{"formula": "V2AlC", "sg": "R-3m", "xc": "PET-OMat-S (machine-learned potential)", "ΔHf [eV per atom]": -0.48, "measured": "V2AlC (P63/mmc): formation enthalpy = -188.3 kJ/mol (298 K, from measured equilibrium temperature)"}
{"formula": "Al2TeSe4", "sg": "I4/m", "xc": "SOGGA", "ΔHf [eV per atom]": -0.56}
{"formula": "CO2", "sg": "C2", "xc": "GGA-PBEsol", "average nearest-neighbor distance at the 4-coordinate C site [Å]": 1.393}
{"formula": "YNiZn4", "sg": "R3m", "case": "on the lattice of YPdZn4", "xc": "WC", "DOS near EF (about ±0.2 eV) [states/eV per atom]": 0.581}
{"formula": "MnIrCoGe", "sg": "F-43m", "xc": "DFT-LDA", "Debye temperature ΘD from the average sound velocity [K]": 353.8}
{"formula": "LuZnAsO", "sg": "P4/nmm", "xc": "GGA-PBEsol", "calculated band-gap energy [eV]": 1.04}
{"formula": "Y2ScAlO6", "sg": "C2/m", "xc": "GGA-PBEsol", "orientationally averaged effective hole mass (harmonic average) [m₀]": 1.036, "Hill-averaged shear modulus GH [GPa]": 76.82, "aggregate Young's modulus Y (VRH) [GPa]": 201.9, "highest Gamma-point phonon wavenumber of the calculated cell [cm^-1]": 723.7, "Poisson's ratio (Voigt–Reuss–Hill average)": 0.314, "longitudinal sound speed in the polycrystalline material [km/s]": 7.424}
{"formula": "Mg2ZnCdIn2", "sg": "P-4m2", "xc": "HSE", "calculated band-gap energy [eV]": 0.00}